Calculated properties

HSE06@PBE predicts that Cd substituting for Ga in a sheet of InGaTe2 (1 in 9) has a largest spin moment on one atom of 0.060 μB. PBEsol+U predicts that CoRh2O4 (I41/amd) has a largest spin moment on one atom of 2.584 μB. Experiment gives CoRh2O4 (cubic spinel, Fd-3m) an ordered moment of 3.11 μB (for Co, 4 K, neutron powder diffraction). HSEsol gives a sheet of CuNi2I6 (C2/m) (2 layers) (remark: not the ground state) a largest spin moment on one atom of 1.461 μB. DFT-PBE gives a neutral silicon vacancy defect in O2Si (No. 46) (simulation box of 36 atoms) (remark: doubtful) a largest spin moment on one atom of 0.753 μB.